First-principles data

DFT (PBEsol) run on InGa₃Al₂P₆ (space group P1, no. 1), Pᵢ[0] defect, 24-atom supercell, referenced to the pure elements (remark: doubtful: it includes the strain energy of another functional's geometry) finished: ΔEf = 2.9 eV
DFT (PBE) run on NbWS₂Se₂, As_{Se} defect (next to 2 Nb and 1 W) in a sheet, biaxial strain ε∥ = +1.6%, As doping level 12.5% finished: vertical height h between the lowest and highest atoms = 3.405 Å, mean dopant-site bond length (CN = 3) = 2.616 Å, relative change in area per atom = 0.000 %
DFT (PBEsol) run on SrSO₃ (space group P2₁/m, no. 11), (010)-oriented surface, 7.9 Å thick film finished: surface energy σ = 0.6 J/m2
SevenNet-0 (machine-learned potential) run on CdHgS2 (space group R3m), (11-20) surface, 4.2 Å film finished: surface energy σ = 0.2 J/m2
DFT (PBEsol) run on wolframite NiWO₄, (001)-oriented surface, 7.4 Å thick film finished: ionization potential (IP) = 6.3 eV
DFT-LDA run on ZrTiGeSi₃ (space group C2, no. 5), (100)-oriented surface, 6.5 Å thick film finished: work function = 4.3 eV
r2SCAN meta-GGA run on CsRbPdBr₆ (space group F4̄3m, no. 216) finished: CBM effective mass = 0.55 m₀
PBE+D3(BJ) run on TiSnS3Te (space group P3m1), As substituting for Te, 1 in 4 finished: lattice constant a = 3.577 Å, c-axis lattice parameter = 11.93 Å, mean dopant-site bond length (CN = 3) = 2.624 Å, volumetric strain based on volume per atom = -1.435 %
DFT (PBE) run on ScAlO₃ (space group R3c, no. 161) finished: elastic constant C33 = 245.7 GPa, elastic constant C44 = 96.08 GPa, maximum zone-centre phonon frequency ω_max of the modelled cell = 679.6 cm⁻¹, Poisson's ratio (Hill) = 0.267, isotropic aggregate VP = 8.833 km/s, isotropic aggregate VS = 4.982 km/s; vs lab value: ScAlO3 (Pnma): longitudinal speed of sound = 9.25 km/s (polycrystal, bulk density 4.15 g/cm3); ScAlO3 (perovskite, Pnma): transverse speed of sound = 5.72 km/s (isotropic aggregate value)
DFT (PBE) run on Bi₂ScAlO₆ (space group I4/m, no. 87) finished: CBM effective mass = 0.26 m₀
DFT-LDA run on Bi₂Te₃ (space group R3̄m, no. 166) finished: average volume per atom = 33 A^3/atom; vs lab value: volume = 33.87 Å³/atom (diffraction)
MACE-MPA-0 (machine-learned potential) run on Pt₃Pd₂ (space group R3̄m, no. 166) finished: average volume per atom = 16 A^3/atom
DFT (PBE) run on ZrSi₂ (space group Cmcm, no. 63), Ga_{Si} defect (next to 4 Si and 4 Zr), +1.2% (001) epitaxial strain, dopant fraction 1/20 finished: D(E) averaged from about 0.4 eV below to about 0.4 eV above EF = 0.228 states/eV per atom
PBE0@PBE run on MgZnO2 (space group P3m1), (11-20) surface, 9.8 Å film finished: computed bandgap = 4.6 eV; vs lab value: MgZnO2 (alloy, P63mc): band gap = 4.5 eV (film)
PET-OMat-S (machine-learned potential) run on Ta₂Si (space group I4/mcm, no. 140), (100)-oriented surface, 9.2 Å thick film finished: surface energy σ = 2.9 J/m2
DFT (PBE) run on B2 AuZn, V_{Au}[0] defect, supercell size: 32 atoms, chemical potential limit: Au-rich finished: ΔEf = 0.5 eV